Calculations on V4GeSiN2 [P-6m2, hexagonal] with LDA (VWN) yield a density of states within about 0.2 eV of the Fermi level of 0.835 states/eV per atom. With PET-MAD-S 1.6 (machine-learned potential), we obtain for palladium diantimonide (PdSb2) [Pnnm, orthorhombic] a lowest optical phonon at the zone centre (negative if imaginary) of 65.68 cm⁻¹. With r2SCAN meta-GGA, we obtain for wurtzite gallium phosphide (+0.75% biaxial strain in the (10-10) plane) (remark: without LO-TO splitting) a top optical phonon of 368 cm⁻¹. When unstrained GaP (F-43m) is measured, the highest zone-centre phonon is 364.2 cm⁻¹ (far-infrared ellipsometry). Calculations on AgBa2As [Fm-3m, cubic] with DFT (PBEsol) yield a shear modulus (Hill average) of 22.51 GPa, a Young's modulus (Hill average) of 56.04 GPa, an elastic constant C11 of 69.10 GPa, an elastic constant C12 of 20.32 GPa and an elastic constant C44 of 21.34 GPa. Calculations on AlGa3PN3 [Pm, monoclinic] (-1.6% uniaxial strain along [100]) with r2SCAN meta-GGA yield an energy relative to the unstrained cell of 3.112 meV/atom and a uniaxial stress, positive in tension of -4.746 GPa. With r²SCAN+D4, we obtain for Ga2Al4P3Bi3 [P-4m2, tetragonal] a volume of 25 Å³ per atom. Calculations on Sn2SrBaS6 [Amm2, orthorhombic] with r2SCAN meta-GGA yield a mean electron mass of 0.18 electron masses. Calculations on Nb2PdSi2 [Immm] (+1.5% uniaxial strain along [100]) with r2SCAN meta-GGA yield a calculated band gap of 0.0 eV. With r2SCAN meta-GGA, we obtain for ZnHg2MgCd2S6 [Cm, monoclinic] (-2% biaxial strain in the (001) plane) a volume of 24 Å³ per atom. Calculations on MoSSe [Cm, monoclinic] with rVV10 yield a lowest optical phonon at the zone centre (negative if imaginary) of 115.5 cm⁻¹. Calculations on TlBa2SbO6 [I4/m, tetragonal] (at 8 GPa) with HSE06 hybrid DFT yield a calculated band gap of 2.0 eV. Calculations on Ba3GeO [Imma, orthorhombic] with HSE06 hybrid DFT yield a mean electron mass of 0.17 electron masses. Calculations on Ir4Sc2Mg2B [I4/mmm, tetragonal] with HSE06 hybrid DFT yield a calculated band gap of 0.0 eV. Calculations on Sn2CdSrO6 [R3, rhombohedral] with DFT-LDA yield an energy of formation of -2.2 eV per atom. With HSE06 hybrid DFT, we obtain for rutile-type iridium oxide (+1.5% uniaxial strain along [001]) a density of states within about 0.2 eV of the Fermi level of 0.390 states/eV per atom. With DFT (PBEsol), we obtain for Zr2NaPTe2 [R-3m, rhombohedral] a volume of 24 Å³ per atom. Calculations on Sn3Ti2C5 [P3m1, trigonal] with GLLB-SC yield a calculated smallest direct gap of 2.100 eV. Calculations on Bi2GeO5 [Cmc2_1, orthorhombic] (+0.75% biaxial strain in the (100) plane) with r2SCAN meta-GGA yield a longest distance from Ge to its first shell of neighbours of 1.797 Å and a strain normal to the (100) plane of -0.528 %. With AM05, we obtain for TlInBi2S4 [R-3m] (2 + 2 superlattice) a volume of 26 Å³ per atom. Calculations on Pt3AgMg4Sb4 [P-43m, cubic] with LAK yield an energy of formation of -0.6 eV per atom. Calculations on KLi2Sb [R-3m] with HSE06 hybrid DFT yield an energy of formation of -0.6 eV per atom. With MN15, we obtain for Na2KP [Fm-3m, cubic] a calculated band gap of 2.7 eV. Calculations on ScLuAs2O8 [I-4m2, tetragonal] with PET-MAD-S 1.6 (machine-learned potential) yield a volume of 12 Å³ per atom. Calculations on CaC2-type barium peroxide (+0.75% uniaxial strain along [001]) with r2SCAN meta-GGA (remark: without LO-TO splitting) yield a top optical phonon of 903 cm⁻¹. Measurements on unstrained BaO2 (I4/mmm) find a highest zone-centre phonon of 843 cm⁻¹ (powder, Raman).